crystal	symmetry	system	theory	remark	result	lab value
KAgO	#129	-	r2SCAN	-	volume 17 Å³/atom	KAgO (I-4m2): volume = 22.34 Å³/atom (diffraction)
TaRuSb	#216	under uniaxial strain of +2.4% in the [001] direction	DD-RSH-CAM	-	calculated band gap 1.0 eV	-
CoNi3	R-3m	+2.4% biaxial strain in the (0001) plane, other dimensions held	LDA	-	density of states within about 0.2 eV of the Fermi level 1.403 states/eV per atom; mean Fermi velocity 2.616 10⁵ m/s; spin polarisation near the Fermi level -74.80 %; largest spin moment on one atom 1.661 μB	unstrained CoNi3 (alloy, Fm-3m): ordered moment = 1.9 μB (for Co, neutron diffuse scattering)
Ba₂SnPbO₆	#225	-	MS-PBEl	-	volume 15 Å³/atom	-
Pb4HgS3Se2	R3m	-	HSE06	-	calculated band gap 1.1 eV	-
PbSi₂CGe₂	#156	biaxially strained by +2% in the (11-20) plane	r2SCAN	-	lattice constant a 3.914 Å; lattice constant c 9.651 Å; density 5.534 g/cm³; mean distance to the nearest neighbour 2.220 Å; shortest distance from C to its first shell of neighbours 1.882 Å; longest distance from C to its first shell of neighbours 1.882 Å	-
CaAg₄P₂	#65	biaxially strained by +0.8% in the (001) plane	vdW-DF-C09	-	density of states within about 0.2 eV of the Fermi level 0.256 states/eV per atom; energy relative to the unstrained cell 0.927 meV/atom; mean in-plane stress, positive in tension 1.022 GPa	-
Sc₂SSeTe	#11	-	evGW0@r²SCAN	-	calculated smallest direct gap 1.944 eV	-
CuGaAl	#216	-	PBEsol	-	volume 15 Å³/atom	-
Sr₂CuO₂Se	#123	-	PBEsol+DMFT	-	largest lasting moment of a d shell in the paramagnet 0.010 μB; largest instantaneous moment of a d shell 0.393 μB; mass enhancement of the quasiparticles 1.002	-
Sc₂HfGa	#123	-	HSE06	-	lowest optical phonon at the zone centre (negative if imaginary) 100.7 cm⁻¹	-
bismuth tantalate	#88	-	HSE06	without LO-TO splitting	highest zone-center phonon frequency 822 cm-1	-
magnesium metavanadate	#12	-	PET-MAD-S 1.6+D3(BJ) (machine-learned potential)	-	volume 13 Å³/atom	volume = 11.28 Å³/atom (diffraction)
AgGaTe2	R3m	-	WC	-	density of states within about 0.2 eV of the Fermi level 0.265 states/eV per atom; mean Fermi velocity 3.467 10⁵ m/s	-
Mg4ZnO5	I4/mmm	+1.2% biaxial strain in the (001) plane	PBEsol	-	volume 10 Å³/atom	-
CsKLi₂O₂	#8	-	r²SCAN+D3(BJ)	-	calculated smallest direct gap 2.691 eV	-